When O5 Os4 (space group Cmcm, #63) is calculated with r2SCAN, the density of electronic states g(E) within roughly 0.4 eV on either side of the Fermi level is 0.558 states/eV per atom. We ran WC on Au2 Cd1 Se4 Si1 (space group I-42m, #121) and found that its heat of formation is -0.19 eV per atom. When Al2 Cd2 F2 Ge1 O8 Si1 (space group C2, #5) is calculated with HSE06, the a is 6.427 Å, the lattice constant b is 8.599 Å, the unit cell dimension c is 7.043 Å, the ρ is 5.157 g/cm^3, the average nearest-neighbor distance ⟨dNN⟩ is 1.806 Å and the β (conventional cell) is 115.5 degrees. When Ba4 Bi4 Ge1 Sn1 (space group Cm, #8) is calculated with r2SCAN, the a is 13.20 Å, the lattice constant b is 4.724 Å, the unit cell dimension c is 13.44 Å, the ρ is 6.752 g/cm^3, the average nearest-neighbor distance ⟨dNN⟩ is 3.123 Å and the β (conventional cell) is 112.2 degrees. When Ba1 Bi1 O6 Sc1 Sr1 (space group R3, #146) is calculated with MACE-MPA-0 (machine-learned potential), the mean atomic volume is 14.8 Å^3/atom. When Bi1 Ir1 Se1 (space group P213, #198) (+0.8% [111] uniaxial strain) is calculated with PBEsol, the mean atomic volume is 20.9 Å^3/atom. When zinc-blende BeS (space group F-43m) (-1% biaxial strain in the (001) plane) is calculated with SevenNet-l3i5 (machine-learned potential), the energy relative to the unstrained structure is 1.252 meV/atom and the average in-plane normal stress (+ tensile, − compressive) is -1.396 GPa. We ran r2SCAN on As1 K3 S4 (space group I-42m, #121) and found that its mean atomic volume is 35.4 Å^3/atom. When fluorite-type SnO2 (space group Fm-3m) is calculated with LDA, the computed Eg is 0.19 eV. When SnO2 (rutile, P42/mnm) is measured, the band gap is 3.54 eV (298 K, direct). When Ca2 Cu1 O4 Sr1 (space group Cmmm, #65) is calculated with PBEsol, the reflectivity at 589 nm is 10.72 %, the real refractive index (589 nm) is 1.967, the k at 589 nm is 0.093, the real refractive index (193 nm) is 2.026 and the k at 193 nm is 1.043. When O4 Sn1 Sr2 (space group P21/c, #14) (+1.6% [010] uniaxial strain) is calculated with optB88-vdW, the me* is 0.40 mₑ. When Ge7 Si1 (space group P-4m2, #115) is calculated with r2SCAN, the a is 3.990 Å, the unit cell dimension c is 11.26 Å, the ρ is 4.970 g/cm^3, the average nearest-neighbor distance ⟨dNN⟩ is 2.436 Å, the smallest first-neighbour distance of germanium is 2.415 Å and the maximum first-shell bond length around germanium is 2.453 Å. We ran GLLB-SC on Na2 S1 Se3 Ta2 (space group P3m1, #156) (remark: doubtful) and found that its directionally averaged hole effective mass (harmonic mean) is 0.776 mₑ. When Al1 Ga1 K4 Li2 P4 (space group I222, #23) ((001) plane strained biaxially by -1.5%) is calculated with HSE06, the computed Eg (direct) is 2.617 eV, the energy relative to the unstrained structure is 2.361 meV/atom and the average in-plane normal stress (+ tensile, − compressive) is -1.049 GPa. When Al4 Ga1 P5 (space group I-4m2, #119) is calculated with HSE06, the computed Eg (direct) is 2.412 eV, the G_Hill is 52.52 GPa, the elastic stiffness c33 is 137.2 GPa, the elastic stiffness c44 is 67.14 GPa, the νH is 0.237 and the empirically estimated Vickers hardness is 7.930 GPa. We ran PET-MAD-S 1.6 (machine-learned potential) on Ag1 Na1 Sc2 Te4 (space group Ima2, #46) and found that its heat of formation is -1.11 eV per atom. We ran rVV10 on C6H6AlIO2 (space group P-1, #2) (under 2 GPa pressure) and found that its computed Eg (direct) is 2.754 eV. We ran PBEsol on Co2 Si2 V1 (space group I4/mmm, #139) and found that its bulk modulus is 205 GPa. When C16H12N8Te2 (space group P-1) is calculated with LDA, the computed Eg (direct) is 1.823 eV. We ran r2SCAN on Al1 Cu1 Zr1 (space group Imma, #74) and found that its mean atomic volume is 16.2 Å^3/atom. We ran MACE-MPA-0 (machine-learned potential) on Ca3 Ga2 O6 (space group I4/mmm, #139) and found that its mean atomic volume is 12.8 Å^3/atom. We ran r2SCAN on Ni2Si (space group Pnma) (+2% uniaxial strain along [010]) and found that its mean atomic volume is 10.7 Å^3/atom. In the lab, unstrained Ni2Si (Pnma) shows a volume of 10.92 Å³/atom (diffraction). We ran HSE06 on RbCuGaF6 (space group P312) and found that its computed Eg is 0.00 eV. We ran PBEsol on Ga4 Ta1 Zr1 (space group P6/mmm, #191) (remark: without LO-TO splitting) and found that its maximum zone-center phonon frequency (no LO-TO splitting) is 219 cm-1.